DFT results

MgHgTe2 [P-4m2] / PET-OMAD-S (machine-learned potential) / transverse elastic wave velocity in the polycrystal 1.206 km s⁻¹ / Debye temperature derived from elastic moduli 125.4 K
Mg4NbPN6 [Cm], on the lattice of Mg4AsPN6 / DFT-PBEsol / minimum optical phonon frequency ω_min at the Γ point (imaginary modes negative) 184.8 cm⁻¹ / relative permittivity εr (electronic contribution, averaged over directions) 5.140 / static refractive index n(0) averaged over directions 2.267
rhombohedral Ca2BiBr [No. 166], +1% uniaxial deformation along [0001] / DFT (LDA) (remark: without LO-TO splitting) / maximum zone-center phonon frequency (no LO-TO splitting) 212 cm⁻¹
Na2InSbIBr5 [P1] / DFT-r2SCAN / relative permittivity εr (electronic contribution, averaged over directions) 4.536 / static refractive index n(0) averaged over directions 2.130
GeSi3C6 [Cm], at 5 GPa / DFT-HSE06 / calculated band gap 0.0 eV
monoclinic InGa2AlN2As2 [No. 6] / HISS / cell volume per atom 17 A^3/atom
orthorhombic Ag2Sn [No. 63] / r2SCAN+rVV10 / average DOS within approximately ±0.2 eV of the Fermi level 0.275 states/eV per atom
monoclinic Ti2TaC2 [No. 15] / WC / calculated band gap 0.0 eV
trigonal GaAl5P3As3 [No. 156] / DFT-PBEsol / elastic stiffness constant C13 39.30 GPa / elastic stiffness constant C33 161.3 GPa / elastic stiffness constant C44 33.93 GPa / Voigt-Reuss-Hill Poisson ratio ν_VRH 0.274 / empirical-model Hv 6.338 GPa / vL (polycrystal) 6.345 km s⁻¹
cubic K2GeH6 [No. 225] / DFT-PBEsol (remark: without LO-TO splitting) / maximum zone-center phonon frequency (no LO-TO splitting) 1651 cm⁻¹
tetragonal GeSi3 [No. 122], -1.5% uniaxial deformation along [100] / GFN1-xTB (tight binding) / minimum optical phonon frequency ω_min at the Γ point (imaginary modes negative) 93.16 cm⁻¹
rhombohedral VS2 (vanadium disulfide) [No. 166], lattice fixed to that of TaS2 / DFT (LDA) / average DOS within approximately ±0.2 eV of the Fermi level 0.607 states/eV per atom / mean magnitude of the group velocity on the Fermi surface 1.706 10⁵ m/s / spin polarization around the Fermi energy 32.16 % / maximum site-projected spin moment 0.877 Bohr magnetons
tetragonal CaHN [No. 107] / DFT-r2SCAN / low-frequency dielectric constant 14
tetragonal HfTaW2Mo4 [No. 123] / PET-MAD-S 1.6 (machine-learned potential) / ΔHf -0.1 eV per atom
trigonal LuAlSi2 [No. 164] / HISS / calculated band gap 0.0 eV
orthorhombic Pb3SnS4 [No. 38] / DFT-PBEsol / minimum optical phonon frequency ω_min at the Γ point (imaginary modes negative) 12.00 cm⁻¹
trigonal HgMgS2 [No. 156] / DFT-PBEsol / me* 0.11 m0
monoclinic Ta5Pt [No. 12] / PET-MAD-S 1.6 (machine-learned potential) / cell volume per atom 17 A^3/atom
trigonal LaYO3 (lanthanum yttrium oxide) [No. 164] / DD-r2SCANH / calculated Eg (direct) 6.266 eV
orthorhombic SbInO3 [No. 62] / DFT-r2SCAN / calculated band gap 2.2 eV
Ba2RuRhSi2 [P-4m2] / DFT-HSE06 (remark: doubtful: it relaxed to a cell whose proportions differ from the given one's by over 8%) / calculated band gap 0.0 eV
GaAl3N4 [C2/m], -3% biaxial strain in the (001) plane, other dimensions held / DFT-HSE06 / calculated Eg (direct) 5.705 eV [experiment: GaAl3N4 (alloy, P63mc): band gap 5.2 eV (film, doped, 295 K, photoluminescence)]
monoclinic HgIn2Te3Se [No. 8] / DFT-PBEsol / vL (polycrystal) 2.758 km s⁻¹ / transverse elastic wave velocity in the polycrystal 1.498 km s⁻¹ / Debye temperature derived from elastic moduli 154.9 K
cubic CuCd2 [No. 225] / DFT-HSE06 / average DOS within approximately ±0.4 eV of the Fermi level 0.335 states/eV per atom / highest Γ-point phonon frequency of the simulation cell 166.2 cm⁻¹
tetragonal TaF4 (tantalum tetrafluoride) [No. 139] / optB86b-vdW / average DOS within approximately ±0.4 eV of the Fermi level 0.577 states/eV per atom
InS [R-3m], +1.5% shear strain between [11-20] and [0001] / HSE06+D3 / minimum optical phonon frequency ω_min at the Γ point (imaginary modes negative) 46.57 cm⁻¹
monoclinic NaAlSe2 [No. 5], -1.2% uniaxial deformation along [010] / DFT-HSE06 / calculated band gap 3.7 eV
rhombohedral CuF3 (copper(III) fluoride) [No. 167] / DFT-r2SCAN / lattice parameter a 5.039 Å / c 12.93 Å / density 4.226 g/cm³ / average nearest-neighbor distance ⟨dNN⟩ 1.869 Å
tetragonal Cu2InMnSe4 [No. 121] / r2SCAN+rVV10 / ΔHf -0.5 eV per atom
rhombohedral Bi2Te3 (bismuth(III) telluride) [No. 160] / r2SCAN+D3(BJ) / cell volume per atom 35 A^3/atom [experiment: Bi2Te3 (R-3m): volume 33.87 Å³/atom (diffraction)]
rhombohedral BaPtAuIn [No. 160] / DFT-r2SCAN / cell volume per atom 27 A^3/atom
triclinic HfZrTiTeS5 [No. 1] / PBEsol+DMFT / largest paramagnetic-state d-shell local moment at long times 0.039 Bohr magnetons / largest instantaneous d-electron local moment 1.440 Bohr magnetons